Computed values

According to LAK, the (112̄0) surface plane of B₂NP [R3m, #160] (d_slab = 5.8 Å) has an E_vac − E_VBM of 5.64 eV.
According to LDA, a sheet of 1T-SnSe2 [P-3m1] (2 layers) has an E_vac − E_VBM of 6.14 eV.
According to GGA-PBE, a 2D sheet of PtSSe (remark: doubtful) has an E_vac − E_VBM of 5.60 eV.
At the r²SCAN level, the (11-20) surface of Cd5S4Se [R3m] (4.2 Å film) shows an E_vac − E_VBM of 6.16 eV.
According to AM05, the (112̄0) surface plane of As₄B₂Ga₃Sb [R3m, #160] (d_slab = 3.9 Å) has an E_vac − E_VBM of 5.13 eV.
At the GGA-PBEsol level, the (001) surface plane of NiO₄W [P2/c, #13] (d_slab = 4.9 Å) shows an E_vac − E_VBM of 6.49 eV.
At the BLYP level, the (112̄0) surface plane of AlO₃Y [R3̄c, #167] (d_slab = 8.0 Å) shows an E_vac − E_VBM of 6.07 eV.
According to HSE, the (101̄0) surface plane of PbS₂Sn [R3̄m, #166] (d_slab = 7.3 Å) has an E_vac − E_VBM of 5.40 eV.
At the LAK level, the (101̄0) surface plane of wurtzite AlSb (d_slab = 15.0 Å) shows an E_vac − E_VBM of 4.97 eV. When AlSb (phase not stated) is measured, the ionisation energy is 5.22 eV (photothreshold).
According to GGA-PBE, the (110) surface of ZnTe [F-43m] (6.4 Å film) has an E_vac − E_VBM of 5.16 eV. Experimentally, it has an ionisation energy of 5.76 eV ((110) face).
According to PBE0@PBE, the (11-20) surface of InAl2BP4 [P3m1] (3.8 Å film) has an E_vac − E_VBM of 5.88 eV.
According to rev-vdW-DF2, a 2D sheet of SSeSn₂ [Amm2, #38] (2-layer stack) (remark: doubtful) has an E_vac − E_VBM of 4.53 eV.
At the r2SCAN+D4 level, the (100) surface plane of Al₂InSb₃ [I4̄m2, #119] (d_slab = 8.9 Å) shows an E_vac − E_VBM of 4.97 eV.
At the r²SCAN level, the (110) surface plane of OZn [P4₂/mnm, #136] (d_slab = 13.7 Å) shows an E_vac − E_VBM of 6.06 eV. In the lab, OZn (P63mc) shows an ionisation energy of 8 eV (approximate).
According to GGA-PBEsol, the (110) surface of InAlN2 [I-42d] (8.3 Å film) has an E_vac − E_VBM of 5.31 eV.
According to optB88-vdW, a 2D sheet of MoS₄W has an E_vac − E_VBM of 5.84 eV.
At the r²SCAN level, the (110) surface plane of GaSb (d_slab = 8.6 Å) shows an E_vac − E_VBM of 4.71 eV. In the lab, the (110) surface of GaSb (F-43m) shows an ionisation energy of 4.76 eV (single crystal, (110) face, photoelectric threshold).
According to r²SCAN, the (010) surface plane of O₅Ta₂ [Cmmm, #65] (d_slab = 13.1 Å) has an E_vac − E_VBM of 5.87 eV.
According to GGA-PBEsol, the (11-20) surface of MgGeN2 [P3m1] (4.8 Å film) has an E_vac − E_VBM of 5.25 eV.
According to r²SCAN, the (100) surface of GaAl2P3 [Imm2] (3.9 Å film) has an E_vac − E_VBM of 6.15 eV.
At the GGA-PBEsol level, the (100) surface plane of BiLiSeTe [Pmn2₁, #31] (d_slab = 4.5 Å) shows an E_vac − E_VBM of 4.88 eV.
At the HSE06@PBE level, the (110) surface plane of CdMgTe₂ [I4̄2d, #122] (d_slab = 6.9 Å) shows an E_vac − E_VBM of 5.92 eV.
At the r2SCAN+D4 level, the (100) surface plane of AsIn₃P₂ [Imm2, #44] (d_slab = 6.3 Å) shows an E_vac − E_VBM of 5.32 eV.
According to GGA-PBE, the (100) surface plane of Al₂GaN₃ [Cmc2₁, #36] (d_slab = 14.1 Å) has an E_vac − E_VBM of 5.88 eV.